r²SCAN+D3(BJ) predicts that orthorhombic AgNS2 (space group Imm2) (pressurized to 4 GPa) has a density of states within about 0.2 eV of the Fermi energy of 0.400 states/eV per atom and an avg. Fermi velocity v_F of 4.962 10⁵ m/s.
PBEsol gives monoclinic Pd2Ni2SiGe3 (space group Pm) ((001)-plane biaxial strain: -2%) a density of states within about 0.2 eV of the Fermi energy of 0.300 states/eV per atom, a strain energy E_s of 8.131 meV per atom and a mean in-plane stress σ_∥ (positive = tensile) of -4.483 GPa.
WC predicts that monoclinic PtNi3Si4 (space group Pm) (+1.12% shear, axes [100] and [010]) has a density of states within about 0.2 eV of the Fermi energy of 0.303 states/eV per atom.
PBEsol predicts that LiWO3 (space group Pm-3m) (remark: doubtful) has a density of states within about 0.2 eV of the Fermi energy of 0.194 states/eV per atom.
PBE predicts that cubic Ni7Pt (space group Fm-3m) has a density of states within about 0.2 eV of the Fermi energy of 1.622 states/eV per atom, a degree of spin polarisation around E_F of -78.70 % and a largest local magnetic moment (spin contribution) of 0.800 μB.
WC gives TiNbV2N4 (space group P3m1) (-3% biaxial strain in the (0001) plane) a density of states within about 0.2 eV of the Fermi energy of 0.467 states/eV per atom.
PBE predicts that monoclinic V3Mn3Sn2 (space group Pm) ([010] axis strained uniaxially by +2%) (remark: doubtful) has a density of states within about 0.2 eV of the Fermi energy of 0.717 states/eV per atom, a degree of spin polarisation around E_F of 10.73 % and a largest local magnetic moment (spin contribution) of 2.409 μB.
r2SCAN gives rhombohedral Na2V2O3S3 (space group R3) (in the Na2Ta2O3S3 lattice) a density of states within about 0.2 eV of the Fermi energy of 0.484 states/eV per atom, a degree of spin polarisation around E_F of 56.62 % and a largest local magnetic moment (spin contribution) of 1.430 μB.
r2SCAN gives hexagonal Sn2SiC (space group P-6m2) a density of states within about 0.2 eV of the Fermi energy of 0.361 states/eV per atom and an avg. Fermi velocity v_F of 3.824 10⁵ m/s.
r2SCAN predicts that tetragonal Fe2Au3 (space group I4/mmm) has a density of states within about 0.2 eV of the Fermi energy of 0.556 states/eV per atom and a largest local magnetic moment (spin contribution) of 3.208 μB.
PBE predicts that hexagonal Mn2SSe (space group P-6m2) ([1-100] axis strained uniaxially by -1%) (remark: doubtful) has a density of states within about 0.2 eV of the Fermi energy of 0.212 states/eV per atom.
rSCAN gives tetragonal ZrNbCN (space group P4/mmm) a density of states within about 0.2 eV of the Fermi energy of 0.358 states/eV per atom and an avg. Fermi velocity v_F of 8.117 10⁵ m/s.
r²SCAN+rVV10 gives a 2D sheet of MoTiS2Te2 a density of states within about 0.2 eV of the Fermi energy of 0.789 states/eV per atom.
LDA predicts that TiMnSi2 (space group Pmn21) has a density of states within about 0.2 eV of the Fermi energy of 0.669 states/eV per atom, a degree of spin polarisation around E_F of 35.74 % and a largest local magnetic moment (spin contribution) of 0.802 μB.
r2SCAN predicts that tetragonal Nb2Cu (space group P4/mmm) has a density of states within about 0.2 eV of the Fermi energy of 0.623 states/eV per atom and an avg. Fermi velocity v_F of 4.859 10⁵ m/s.
LDA predicts that monoclinic Fe2Pt2PdNi (space group Cm) has a density of states within about 0.2 eV of the Fermi energy of 0.983 states/eV per atom, a degree of spin polarisation around E_F of -40.70 % and a largest local magnetic moment (spin contribution) of 2.782 μB.
r2SCAN predicts that orthorhombic InAlSb2 (space group Amm2) (+4.5% shear, axes [100] and [010]) has a density of states within about 0.2 eV of the Fermi energy of 0.420 states/eV per atom and a τ_shear of 1.101 GPa.
r2SCAN gives trigonal copper gallium sulfide (CuGaS2) (space group P3m1) ((0001)-plane biaxial strain: +2%) a density of states within about 0.2 eV of the Fermi energy of 0.106 states/eV per atom.
LDA predicts that orthorhombic Ga3AlN2As2 (space group Cmm2) ((001)-plane biaxial strain: -1%) has a density of states within about 0.2 eV of the Fermi energy of 0.150 states/eV per atom.
r2SCAN predicts that tetragonal SrZn2Ge2 (space group I4/mmm) (pressurized to 1.5 GPa) has a density of states within about 0.2 eV of the Fermi energy of 0.174 states/eV per atom.
PW91 predicts that tetragonal HfWC2 (space group P4/mmm) has a density of states within about 0.2 eV of the Fermi energy of 0.363 states/eV per atom and an avg. Fermi velocity v_F of 7.531 10⁵ m/s.
Experimentally, LaCo5 (P6/mmm) has an ordered moment of 1.6 μB (for Co, 293 K, time-of-flight neutron powder diffraction). r2SCAN predicts that CaCu5-type LaCo5 has a density of states within about 0.2 eV of the Fermi energy of 1.274 states/eV per atom, a degree of spin polarisation around E_F of -75.91 % and a largest local magnetic moment (spin contribution) of 1.860 μB.
rSCAN gives tetragonal TiTaMo6 (space group P4/mmm) (pressurized to 1.5 GPa) a density of states within about 0.2 eV of the Fermi energy of 0.544 states/eV per atom.
vdW-DF2 predicts that monoclinic Cu3GeO4 (space group Cm) has a density of states within about 0.2 eV of the Fermi energy of 0.525 states/eV per atom.